Ti2Te2P (R-3m): theory against experiment

Lattice constant c: experiment: 28.488 Å (3R-Ta2CS2 type, hexagonal setting, powder X-ray diffraction) | calculated: r2SCAN+D3(BJ) 28.69 Å; PBE+D3(BJ) 27.71 Å